Calculated properties

1. monoclinic Zn4Se3Te [#8]: rev-vdW-DF2 electron band mass 0.07 m₀
2. orthorhombic MoPt [#51]: MACE-MPA-0 (machine-learned potential) volume per atom 15 A^3/atom
3. Mo3Cu2Al [P4/mmm]: PBEsol K0 212 GPa
4. Ruddlesden–Popper Sr3Ti2O7 [I4/mmm], -0.8% biaxial strain in the (001) plane: AK13 mean electronic dielectric constant ε∞ 4.875, orientationally averaged refractive index in the long-wavelength limit 2.208, linear birefringence (e-ray index minus o-ray index) -0.059; vs experiment: unstrained Sr3Ti2O7 (I4/mmm): electronic permittivity 4.7 (powder, infrared reflectivity fit)
5. tetragonal Mg3Cu2In [#123], +1.5% biaxial strain in the (001) plane, other dimensions held: HSE06 (remark: doubtful: this method may have relaxed the cell to another structure than the given one) strain energy per atom 3.473 meV/atom, mean in-plane normal stress in the tension-positive convention 1.911 GPa
6. Hf3TiRh4P4 [P-43m], on the lattice of Hf3TiRh4As4: DD-r²SCANH calculated band gap 1.4 eV
7. monoclinic Nb2S5 [#15]: LDA (remark: doubtful: it includes the strain energy of another functional's geometry) E_f -0.9 eV/atom
8. triclinic Sr2Ga2Si2PN5 [#1]: PBEsol (remark: without LO-TO splitting) highest-frequency Γ mode without LO–TO splitting 913 cm^-1
9. monoclinic Sn2SeS3 [#5]: PBEsol ω_max(Γ) of the simulation cell 340.9 cm^-1, ΔE_mix vs. I-42d SnSe2 and I-42d SnS2 1.167 meV/atom
10. monoclinic NaInS2 [#5]: DD-r²SCANH calculated smallest direct gap 3.325 eV
11. tetragonal Sc2InN3 [#139], +2.25% biaxial strain in the (001) plane: HSE06 calculated band gap 1.7 eV
12. BaSrTe2 [P4/mmm], -1% uniaxial strain along [001]: WC volume per atom 39 A^3/atom